First-principles data

With HSE06@PBE, we obtain for ferroelectric LiNbO3 a computed band gap of 5.48 eV. In experiments on LiNbO3 (R3c), the band gap is 3.88 eV (UV absorption edge).
With DFT (PBE), we obtain for a 2D form of NbS2 (parallel-stacked bilayer, S on top of S) a density of states within about 0.2 eV of the Fermi level of 0.825 states/eV per atom.